DFT results

- CaCu2Sn2 in I4/mmm: r²SCAN cell volume per atom 21 A^3/atom
- tetragonal MgIn2S4 (magnesium indium sulfide) in #121: r²SCAN cell volume per atom 25 A^3/atom; vs experiment: MgIn2S4 (Fd-3m): volume 21.80 Å³/atom (diffraction)